DFT results

Compound & Symmetry & System & Method & Remark & Computed band gap [eV] & experiment \\
\hline
tetragonal Zn2La2AsSbO2 & P4mm & under biaxial strain of +2.4% in the (001) plane & HSE06 & - & 0.7 & - \\
monoclinic AlGaIn2As4 & Cm & - & DD-RSH-CAM & - & 1.1 & - \\
K3ScV2O8 & P-3m1 & - & DSH & - & 6.9 & - \\
tetragonal CuRhIr2 & I-4m2 & - & HSEsol & - & 0.0 & - \\
tetragonal Al4GaN5 & I4/m & - & LDA & - & 3.2 & - \\
monoclinic HgZnSe2 & Cm & uniaxially strained by -1% along [001] & HSE06 & - & 1.0 & - \\
hexagonal copper(I) nitride & P6322 & at the lattice parameters of Ni3N & HSE12 & - & 0.0 & unstrained Cu3N (anti-ReO3, Pm-3m): optical gap = 1.92 eV (UV-vis absorption) \\
Na2ZnSiS4 & I-4 & - & DD-r2SCANH & - & 5.4 & - \\
SrCaSb & I4/mmm & at 2 GPa & r2SCANh & doubtful & 0.6 & - \\
LiNbO3-type lithium tantalate & - & under biaxial strain of -1.6% in the (10-10) plane & evGW0@r2SCAN & - & 5.9 & unstrained LiTaO3 (R3c): band gap = 4.7 eV \\
hexagonal LiO & P63/mmc & +1% biaxial strain in the (11-20) plane & HSE06 & - & 4.4 & unstrained LiO (P63/mmc): optical gap = 3.0 eV (powder, 295 K, UV/Vis diffuse reflectance) \\
orthorhombic GaSc3N4 & Cmmm & - & N12-SX & - & 1.6 & - \\
monoclinic GeSi5 & C2/m & - & optB88-vdW & - & 0.7 & - \\
monoclinic HgAg2GeS3Te & Cm & - & r2SCAN0 & doubtful & 1.8 & - \\
rhombohedral Hg3Zn4S6Se & R3m & under 1 GPa & PBEsol & - & 0.0 & - \\
rhombohedral Sn2Ge3S2Se3 & R3m & under 1 GPa & MS0 & doubtful: the gap is so narrow that the bands may be crossed or inverted & 0.1 & - \\